Computed values

1. Ca<sub>3</sub>Al<sub>2</sub>Ge<sub>2</sub> [No. 71], neutral Ge self-interstitial (Ge<sub>i</sub>), vs. pure elements, 35 atoms/cell: PBE formation energy 1.04 eV
2. ilmenite-type zinc tin trioxide [No. 148], (0001)-oriented surface, film thickness 9.4 Å: PBEsol electron affinity 4.87 eV
3. ordered Hf<sub>0.5</sub>Ti<sub>0.5</sub>O<sub>2</sub> [No. 31]: PBEsol formation energy -3.28 eV/atom [observed: HfTiO4 (orthorhombic alpha-PbO2 type, disordered, Pbcn): formation enthalpy -2034 kJ/mol (powder, 298 K, oxide-melt solution calorimetry with tabulated oxide enthalpies)]
4. ordered Ge<sub>1.5</sub>Si<sub>1.5</sub>N<sub>4</sub> [No. 9], substitutional Bi on the Ge site (Bi<sub>Ge</sub>) (site 3 of 3), 1 of 6 replaced: PBE lattice constant a 8.198 Å, lattice constant b 14.29 Å, lattice constant c 5.867 Å, mean distance from the doped site to its 4 nearest neighbours 2.159 Å, change in volume per atom 4.713 %
5. MgAl [No. 10], (0 0 1)-oriented surface, film thickness 15.1 Å: EAM (force field) surface energy 0.62 J/m2
6. 9R-zinc(II) sulfide [No. 160], (11-20)-oriented surface, film thickness 3.8 Å: PBEsol surface energy 0.41 J/m2
7. FeCo<sub>4</sub> [No. 139]: SevenNet-0 (machine-learned potential) lowest optical phonon at the zone centre (negative if imaginary) 107.2 cm⁻¹
8. MgHg<sub>2</sub>Te<sub>3</sub> [No. 119], (1 0 0)-oriented surface, film thickness 9.2 Å: r2SCAN+rVV10 (remark: doubtful: it includes the strain energy of another functional's geometry) surface energy 0.31 J/m2
9. Ga<sub>3</sub>NSb<sub>2</sub> [No. 119], (1 0 0)-oriented surface, film thickness 5.8 Å: MACE-MPA-0 (machine-learned potential) surface energy 0.27 J/m2
10. In<sub>2</sub>NAs [No. 156]: PBE lattice constant a 3.930 Å, lattice constant c 6.660 Å, density 5.938 g/cm³, mean distance to the nearest neighbour 2.322 Å, mean distance from In to its nearest neighbour 2.262 Å
11. MgNSe<sub>3</sub> [No. 148]: vdW-DF-cx density of states within about 0.4 eV of the Fermi level 0.173 states/eV per atom
12. hexagonal diamond elemental silicon [No. 194], (0001)-oriented surface, H-terminated 12.6 Å slab: PBEsol ionization potential 4.50 eV
13. WRh<sub>3</sub> [No. 194], (0001)-oriented surface, film thickness 8.8 Å: PET-OMAD-S (machine-learned potential) surface energy 2.41 J/m2
14. rutile germanium oxide [No. 136], (1 0 0)-oriented surface, film thickness 11.1 Å: PBEsol+D3(BJ) electron affinity 6.18 eV
15. AsSbSTe<sub>2</sub> [No. 160]: PBE0@PBE theoretical smallest direct gap 0.847 eV
16. ordered ZnSe<sub>0.8</sub>Te<sub>0.2</sub> [No. 119], substitutional Sb on the Zn site (Sb<sub>Zn</sub>) (site 1 of 3), with 20% antimony: r2SCAN (remark: doubtful: the cell isn't fully relaxed) net spin moment of the cell 1 μB, largest spin moment on one atom 0.259 μB